Simulation summary

Compound  Space group  System  Functional  Remark  Result  measured
Hf3SnGe2Si2O16  C2  -  mBJ  doubtful  directional harmonic mean hole mass ⟨1/m_h*⟩⁻¹ 1.911 m₀  -
MoSeTe  C2/m  -  optB86b-vdW  doubtful: it includes the strain energy of another functional's geometry  formation enthalpy -0.46 eV per atom  -
intermetallic ScGa  Pm-3m  -  PET-MAD-S 1.6 (machine-learned potential)  -  V/N 18.7 Å3/atom  ScGa (Cmcm): volume 19.98 Å³/atom (diffraction)
SrHfTaNbO8  Cm  -  revPBE  doubtful: it includes the strain energy of another functional's geometry  formation enthalpy -2.84 eV per atom  -
MgZnO2  P-4m2  Ga substituting for Zn, 10% Ga  DFT-PBEsol  -  unit-cell parameter a 3.251 Å; lattice constant c 4.508 Å; average nearest-neighbor distance at the 4-coordinate dopant site 1.887 Å; relative change in mean atomic volume 0.761 %  -
Ti3S5Se  -  neutral Ti vacancy (V_Ti) (next to 5 S and 1 Se) in a sheet, 27-atom host supercell  DFT-PBEsol  doubtful: the average over energy may be far from the value at the Fermi level itself, and can even change the other way  density of electronic states g(E) within roughly 0.4 eV on either side of the Fermi level 0.076 states/eV per atom  -
Nb2WTaMo  Amm2  -  revPBE  -  density of electronic states g(E) within roughly 0.4 eV on either side of the Fermi level 0.776 states/eV per atom  -
Li4Cl3Br(010) surface  C2/m  d_slab = 5.5 Å  DFT-PBEsol  -  calculated bandgap energy 4.35 eV  -